SCAN+rVV10 run on HfPtSe2Te2 (Cm) finished: calculated bandgap energy = 0.0 eV
HSE06 hybrid DFT run on delafossite PtCoO2, (10-10) plane strained biaxially by -1.5% finished: atomic volume = 10 A^3/atom
r2SCAN meta-GGA run on CaCu3B (#187) finished: near-Fermi-level density of states (DOS, window half-width ≈ 0.2 eV) = 0.405 states/eV per atom, ħω_p (directional average) = 5.916 eV, unscreened plasma energy in the basal plane = 4.540 eV, c-axis unscreened plasma energy = 7.986 eV, orientation-averaged ρλ product = 10.36 10⁻¹⁶ Ω m², ab-plane ρ × λ = 15.72 10⁻¹⁶ Ω m²
DFT (PBEsol) run on V5Mo (#164), (0001) plane strained biaxially by +2.4% finished: atomic volume = 13 A^3/atom
PET-OMat-S (machine-learned potential) run on Sn4Ge7C (P3m1) finished: C44 = 21.46 GPa, isotropic Poisson ratio (VRH) = 0.310, empirical-model Hv = 3.120 GPa, polycrystalline longitudinal elastic wave velocity vl = 3.756 km/s, polycrystalline transverse sound velocity = 1.972 km/s, θD^el = 221.9 K
vdW-DF-C09 run on gallium telluride (GaTe) (#42) finished: atomic volume = 30 A^3/atom [measured: GaTe (C2/m): volume 29.94 Å³/atom (diffraction)]
rev-vdW-DF2 run on Cd3Sn2Te5 (#12) (remark: doubtful: it includes the strain energy of another functional's geometry) finished: E_f = -0.3 eV atom⁻¹
HSE06 hybrid DFT run on Nb6InSn (#200) finished: near-Fermi-level density of states (DOS, window half-width ≈ 0.2 eV) = 1.220 states/eV per atom